Computed values

Formula & Symmetry & Functional & Calculated band gap [eV] & experiment \\
\hline
barium zinc oxysulfide (BaZnOS) & Cmcm & HSE06 & 3.38 & optical gap 3.9 eV (give or take 0.3, at an unstated temperature, by diffuse-reflectance spectroscopy) \\
rhombohedral PbNb2O6 & R3m & HSE06 & 4.02 & - \\
YPtBr & P-3m1 & HSE06 & 1.16 & - \\
Li2MgGeTe4 & I-42m & HSE06 & 1.69 & - \\
Rb2GeBr2F4 & I4/mmm & HSE06 & 4.84 & - \\
caesium tetrabromozincate (Cs2ZnBr4) & Pnma & HSE06 & 5.12 & - \\
Bi4O7 & P-1 & HSEsol & 2.39 & band gap 1.82 eV (powder, UV-vis diffuse reflectance) \\
caesium lead triiodide (CsPbI3) & Pnma & DD-RSH-CAM with spin-orbit coupling & 3.17 & - \\
Al7BN8 & Cm & HSE06 & 5.06 & - \\
gallium sesquitelluride (Ga2Te3) & Cc & G0W0 with spin-orbit coupling & 1.44 & Ga2Te3 (defect zincblende, F-43m): band gap 1.35 eV \\
rock-salt nickelous oxide & - & HSE06 & 4.58 & optical gap 3.8 eV (at an unstated temperature, by optical reflectance) \\
Mg3CdSe4 & P-43m & TASK & 3.85 & - \\
BaLu2O4 & Cmcm & HSE06 & 4.38 & - \\
Hg2SnSe4 & I-4 & r2SCAN+rVV10 & 0.56 & - \\
AgCoF5 & C2/c & r2SCAN+U & 1.04 & - \\
AcVO4 & I41/amd & HSE06 & 4.66 & - \\
Cu2ZnSnTeSe3 & Cm & HSE06 & 0.50 & - \\
Cd2SiO5 & Imm2 & HSE06 & 2.97 & - \\
CaBr2·2H2O & C2/m & HSE06 & 5.94 & - \\
thorium titanate (ThTi2O6) & C2/m & HSE06 & 4.68 & - \\
YZrO3 & C2 & r²SCAN & 0.69 & - \\
TlCuTiSe3 & Cmcm & HSE06 & 0.20 & - \\
SrIr2Sn2 & P4/nmm & r2SCAN+rVV10 & 0.00 & - \\
Ba3Pt2O7 & Cc & HSE06 & 0.66 & - \\